Relaxed structures from a DFT study of CdTe (F-43m) with Li on 1.56% of the Cd sites (2.3×10²⁰ cm⁻³); periodic array of neutral dopants, at the undoped r2SCAN+rVV10 lattice

They can include metastable forms, forms that only their symmetry keeps from distorting, and reference structures, such as a clean host or a free molecule. Many lattices were held, and may come from another functional.

A doped cell (63 Cd, 1 Li and 64 Te atoms), relaxed in r2SCAN on the undoped crystal's lattice:
128
Lattice="0 13.0339 13.0339 13.0339 0 13.0339 13.0339 13.0339 0" pbc="T T T"
Li 0 0 0
Cd 3.222 3.222 0.044
Cd 6.517 6.517 0.003
Cd 9.812 9.812 0.044
Te 1.572 1.572 1.572
Te 4.885 4.885 1.623
Te 8.149 8.149 1.623
Te 11.461 11.461 1.572
Cd 3.222 0.044 3.222
Cd 0.044 3.222 3.222
Cd 12.989 9.812 3.222
Cd 9.812 12.989 3.222
Cd 6.51 3.259 3.259
Cd 3.259 6.51 3.259
Cd 9.775 6.524 3.259
Cd 6.524 9.775 3.259
Te 4.885 1.623 4.885
Te 1.623 4.885 4.885
Te 8.147 4.887 4.887
Te 4.887 8.147 4.887
Te 11.41 8.149 4.885
Te 8.149 11.41 4.885
Te 14.664 11.404 4.872
Te 11.404 14.664 4.872
Cd 6.517 0.003 6.517
Cd 3.259 3.259 6.51
Cd 9.775 3.259 6.524
Cd 0.003 6.517 6.517
Cd 6.517 6.517 6.517
Cd 13.031 6.517 6.517
Cd 3.259 9.775 6.524
Cd 9.775 9.775 6.51
Cd 16.285 9.783 6.508
Cd 6.517 13.031 6.517
Cd 13.034 13.034 6.496
Cd 9.783 16.285 6.508
Te 8.149 1.623 8.149
Te 4.887 4.887 8.147
Te 11.41 4.885 8.149
Te 1.623 8.149 8.149
Te 8.147 8.147 8.147
Te 14.666 8.146 8.146
Te 4.885 11.41 8.149
Te 11.406 11.406 8.142
Te 17.922 11.401 8.146
Te 8.146 14.666 8.146
Te 14.661 14.661 8.142
Te 11.401 17.922 8.146
Cd 9.812 0.044 9.812
Cd 12.989 3.222 9.812
Cd 6.524 3.259 9.775
Cd 3.259 6.524 9.775
Cd 9.775 6.51 9.775
Cd 16.285 6.508 9.783
Cd 0.044 9.812 9.812
Cd 6.51 9.775 9.775
Cd 13.031 9.773 9.773
Cd 19.56 9.783 9.783
Cd 3.222 12.989 9.812
Cd 9.773 13.031 9.773
Cd 16.295 13.036 9.773
Cd 6.508 16.285 9.783
Cd 13.036 16.295 9.773
Cd 9.783 19.56 9.783
Te 8.149 4.885 11.41
Te 14.664 4.872 11.404
Te 4.885 8.149 11.41
Te 11.406 8.142 11.406
Te 17.922 8.146 11.401
Te 8.142 11.406 11.406
Te 14.664 11.404 11.404
Te 21.196 11.404 11.404
Te 4.872 14.664 11.404
Te 11.404 14.664 11.404
Te 17.926 14.661 11.406
Te 8.146 17.922 11.401
Te 14.661 17.926 11.406
Te 11.404 21.196 11.404
Te 11.461 1.572 11.461
Te 1.572 11.461 11.461
Cd 9.812 3.222 12.989
Cd 6.517 6.517 13.031
Cd 13.034 6.496 13.034
Cd 3.222 9.812 12.989
Cd 9.773 9.773 13.031
Cd 16.295 9.773 13.036
Cd 6.496 13.034 13.034
Cd 13.034 13.034 13.034
Cd 19.572 13.034 13.034
Cd 9.773 16.295 13.036
Cd 16.295 16.295 13.031
Cd 13.034 19.572 13.034
Te 11.404 4.872 14.664
Te 8.146 8.146 14.666
Te 14.661 8.142 14.661
Te 4.872 11.404 14.664
Te 11.404 11.404 14.664
Te 17.926 11.406 14.661
Te 8.142 14.661 14.661
Te 14.664 14.664 14.664
Te 21.196 14.664 14.664
Te 11.406 17.926 14.661
Te 17.922 17.922 14.666
Te 14.664 21.196 14.664
Cd 9.783 6.508 16.285
Cd 6.508 9.783 16.285
Cd 13.036 9.773 16.295
Cd 9.773 13.036 16.295
Cd 16.295 13.031 16.295
Cd 13.031 16.295 16.295
Cd 19.56 16.285 16.285
Cd 16.285 19.56 16.285
Te 11.401 8.146 17.922
Te 8.146 11.401 17.922
Te 14.661 11.406 17.926
Te 11.406 14.661 17.926
Te 17.922 14.666 17.922
Te 14.666 17.922 17.922
Te 21.18 17.922 17.922
Te 17.922 21.18 17.922
Cd 9.783 9.783 19.56
Cd 13.034 13.034 19.572
Cd 16.285 16.285 19.56
Cd 19.551 19.551 19.551
Te 11.404 11.404 21.196
Te 14.664 14.664 21.196
Te 17.922 17.922 21.18
Te 21.18 21.18 21.18
